Computed values

According to DD-r2SCANH with spin-orbit coupling, zinc diphosphide (#92) has a calculated band gap of 2.19 eV. In the lab, ZnP2 (P41212) shows a band gap of 2.21 eV (optical spectra). According to DD-r2SCANH with spin-orbit coupling, GaScO₃ (#12) has a calculated band gap of 6.57 eV. At the hybrid DFT (HSE06) level, Ni₄MgO₈ (#166) shows a calculated band gap of 1.88 eV. At the hybrid DFT (HSE06) level, HfSc₂O₅ (#63) shows a calculated band gap of 6.58 eV.